| compound | symmetry | case | experiment | method | remark | ionization potential [eV] |
|---|---|---|---|---|---|---|
| PbSnS2 | Amm2 | (010) surface, 6.2 Å film | - | r2SCAN meta-GGA | - | 4.91 |
| zincblende SiGe | F-43m, no. 216 | (110) surface, 11.9 Å thick hydrogen-passivated film | - | HSEsol | - | 4.93 |
| Rb2S | - | (111) film, about 9 Å thick, with Na for the outermost Rb | - | PBEsol+SOC | - | 4.15 |
| alpha-GeSe | Pnma | sheet, 2 layers | GeSe (orthorhombic (GeS-type, Pnma)): ionisation energy 5.47 eV (photoemission) | DFT-LDA | - | 4.94 |
| BaSeS | Cc, no. 9 | (010) surface, 9.9 Å slab | - | PBE0@PBE | - | 5.39 |
| AlSe | C2/m | sheet, 2 layers | - | DFT-LDA | - | 5.17 |
| GaAl4Sb5 | R3m, no. 160 | (11-20) surface, 4.3 Å slab | - | DFT (PBEsol) | - | 5.09 |
| chalcopyrite NaPN2 | - | (110) surface, 10.5 Å slab | - | DFT (PBEsol) | - | 5.22 |
| SnO2 | Pbca | (010) surface, 14.5 Å film | SnO2 (P42/mnm): ionisation energy 8.6 eV | DFT (PBEsol) | - | 8.15 |
| P | - | 2D form | - | DFT (PBEsol) | - | 6.19 |
| β-InSe | - | 2D form, 1 layer thick | - | HSE06+D3(BJ)-ATM | - | 6.55 |
| Ge2Sb2Te5 | Cm, no. 8 | (010) surface, 12.0 Å slab | - | DFT (PBEsol) | - | 4.57 |
| CaCd2As2 | P-3m1, no. 164 | (11-20) surface, 8.9 Å slab | - | HSE06@PBE | - | 4.56 |
| NaSbTe2 | P3m1 | (11-20) surface, 10.4 Å film | - | r2SCAN meta-GGA | doubtful: the cells may differ in a second way, such as a distortion that only some of them made, so their differences needn't come from the stated change | 5.08 |
| Al4P2AsSb | R3m, no. 160 | (11-20) surface, 8.1 Å slab | - | revTPSS | - | 5.22 |
| LiAlPI | R3m, no. 160 | (11-20) surface, 4.2 Å slab | - | DFT-LDA | doubtful: the cells may differ in a second way, such as a distortion that only some of them made, so their differences needn't come from the stated change | 5.48 |
| BiS2 | C2/m | (001) surface, 13.2 Å film | - | DFT-LDA | - | 4.98 |
| Y2O3 | R-3c, no. 167 | (0001) surface, 5.0 Å slab | - | PBE0@PBE | - | 4.94 |
| MgCdSSe | P3m1, no. 156 | (11-20) surface, 4.2 Å slab | - | HSE06@PBE | - | 7.02 |
| hafnon (HfSiO4) | - | (110) surface, 11.7 Å slab | - | r2SCAN meta-GGA | - | 8.23 |
| HgGeSb2 | R3m | (11-20) surface, 4.5 Å film | - | DFT (PBEsol) | - | 4.84 |
| HfSnS4 | C2/m, no. 12 | 2D form, 2-layer-thick film | - | DFT (PBEsol) | - | 6.36 |
| rock-salt PbSe | Fm-3m | (001) surface, 15.4 Å film | - | SCAN | - | 4.64 |
| scheelite-type PbWO4 | I41/a | (001) surface, 11.6 Å film | - | RPBE | - | 6.67 |